formula & space group & case & functional & mean atomic volume [Å3/atom] & expt. \\
\hline
zirconium titanium nitride Zr₂TiN₃ & No. 164 & (0001) biaxial strain, ε = -1% & DFT-PBEsol & 11 & - \\
Au-Cu-Sn compound Au₅Cu₃Sn₈ & No. 10 & - & vdW-DF2 & 26 & - \\
strontium zinc germanide SrZn₂Ge₂ & No. 139 & +1% uniaxial deformation along [100] & DFT-PBEsol & 20 & - \\
MgGeO₂ & No. 8 & - & rev-vdW-DF2 & 12 & - \\
strontium titanium oxide SrTiO₃ & No. 38 & +1.6% uniaxial deformation along [100] & rigid-ion Morse (force field) & 12 & unstrained SrTiO3 (Pm-3m): volume = 11.91 Å³/atom (diffraction) \\
rutile WO2 & P42/mnm & - & DFT-PBE & 11 & WO2 (P21/c): volume = 11.09 Å³/atom (diffraction) \\
magnesium zinc telluride MgZnTe₂ & No. 8 & - & DFT (LDA) & 30 & - \\
scandium oxide Sc₂O₃ & No. 160 & - & CHGNet 0.3.0 (machine-learned potential) & 13 & Sc2O3 (Ia-3): volume = 11.89 Å³/atom (296 K, diffraction) \\
KZn4As3 & P4/mmm & - & DFT-PBEsol & 21 & - \\
Ge₂ZrSnO₆ & No. 38 & - & SevenNet-l3i5 (machine-learned potential) & 14 & - \\
lanthanum silver oxide LaAgO₂ & No. 166 & - & DFT-PBEsol & 19 & - \\
PbSi₇C₄Ge₄ & No. 156 & - & PET-OMat-S (machine-learned potential) & 16 & - \\